DFT results

| Compound | Symmetry | Case | Theory | Result | expt. |
|---|---|---|---|---|---|
| ordered AlP₀.₅As₀.₅ | #160 | - | DFT (PBEsol) | stiffness matrix element C13 42.18 GPa; stiffness matrix element C33 153.4 GPa; stiffness matrix element C44 37.42 GPa; Poisson's ratio νH in the Hill approximation 0.273; estimated Vickers hardness (empirical correlation) 6.417 GPa; longitudinal acoustic velocity (polycrystalline average) 6.659 km/s | - |
| ZnSiN₂ (zinc silicon nitride) | #166 | - | vdW-DF2 | stiffness matrix element C13 42.46 GPa; stiffness matrix element C33 356.2 GPa; stiffness matrix element C44 6.97 GPa; Poisson's ratio νH in the Hill approximation 0.357; longitudinal acoustic velocity (polycrystalline average) 7.000 km/s; aggregate shear-wave velocity VS 3.301 km/s | - |
| NaLiHg | #187 | in the NaAuHg lattice | RPBE | stiffness matrix element C13 12.61 GPa; stiffness matrix element C33 25.32 GPa; stiffness matrix element C44 5.85 GPa; Poisson's ratio νH in the Hill approximation 0.319; longitudinal acoustic velocity (polycrystalline average) 2.459 km/s; aggregate shear-wave velocity VS 1.267 km/s | - |
| CdI2-type platinum diselenide | - | - | PBE+D3(BJ) | stiffness matrix element C13 42.92 GPa; stiffness matrix element C33 61.72 GPa; stiffness matrix element C44 45.09 GPa; Poisson's ratio νH in the Hill approximation 0.242 | PtSe2 (layered, P-3m1): C33 31.8 GPa (film, low-frequency Raman and coherent phonon spectroscopy) |
| Ga₂AlN₃ | #119 | - | DFT (PBEsol) | stiffness matrix element C13 151.0 GPa; stiffness matrix element C33 272.0 GPa; stiffness matrix element C44 158.4 GPa; Poisson's ratio νH in the Hill approximation 0.261; estimated Vickers hardness (empirical correlation) 16.52 GPa; longitudinal acoustic velocity (polycrystalline average) 8.060 km/s | - |
| TaRuCu₂ | #123 | - | DFT (PBE) | stiffness matrix element C13 158.7 GPa; stiffness matrix element C33 236.9 GPa; stiffness matrix element C44 108.2 GPa; orientationally averaged unscreened plasma frequency 4.417 eV; intraband plasma frequency ωp (E ∥ ab) 4.845 eV; bare c-axis plasma frequency ωp,c 3.403 eV | - |
| Ba₃Si₂ | #96 | - | DFT (PBEsol) | stiffness matrix element C13 24.18 GPa; stiffness matrix element C33 63.05 GPa; stiffness matrix element C44 23.26 GPa; Poisson's ratio νH in the Hill approximation 0.276; longitudinal acoustic velocity (polycrystalline average) 3.455 km/s; aggregate shear-wave velocity VS 1.921 km/s | - |
| ω-titanium | - | - | DFT-LDA | stiffness matrix element C13 66.56 GPa; stiffness matrix element C33 264.7 GPa; stiffness matrix element C44 53.42 GPa; Poisson's ratio νH in the Hill approximation 0.295; longitudinal acoustic velocity (polycrystalline average) 6.425 km/s; aggregate shear-wave velocity VS 3.467 km/s | C13 60.8 GPa (300 K, measured polycrystal stiffness), C33 228.4 GPa (300 K, measured polycrystal stiffness), C44 70.5 GPa (300 K, measured polycrystal stiffness); Ti (P63/mmc): longitudinal speed of sound 6.1 km/s (isotropic), transverse speed of sound 3.12 km/s; Ti (α (hcp), P63/mmc): Poisson's ratio 0.33 (293 K) |